DFT results

We ran HISS+SOC on Ti2WMoS2Se6 (Pmm2, No. 25) (under biaxial strain of -2% in the (010) plane) and found that its theoretical band gap is 0.00 eV. We ran PBEsol on MgZn4Se2Te3 (I-4m2) and found that its theoretical band gap is 1.13 eV. We ran r2SCAN on NiPdSi4 (P4/mmm) (remark: doubtful: the cell and its end members may not have kept one structure) and found that its energy of mixing from NiSi2 and PdSi2 in the Fm-3m structure is 15.22 meV/atom. We ran GAM on InGa3PAs3 (R3m, No. 160) and found that its theoretical band gap is 0.00 eV. We ran HSE06 on Cd5Hg2S6Se (Imm2, No. 44) and found that its theoretical band gap is 1.19 eV. We ran r2SCAN on diamond-cubic germanium and found that its volume is 22.8 Å³ per atom. As measured, Ge (Fd-3m) has a volume of 22.63 Å³/atom (diffraction). When cubic titanium disulphide (Fd-3m, No. 227) (under biaxial strain of -0.75% in the (110) plane) is calculated with PET-MAD-S 1.6+D3(BJ) (machine-learned potential), the lowest optical phonon at the zone centre (negative if imaginary) is 109.3 cm⁻¹. We ran LDA (VWN) on trihafnium tetranitride (C2/m, No. 12) (under biaxial strain of -1.5% in the (001) plane) and found that its theoretical band gap is 0.80 eV. In the lab, unstrained Hf3N4 (I-43d) shows a band gap of 1.8 eV (at an unstated temperature, by x-ray absorption and emission).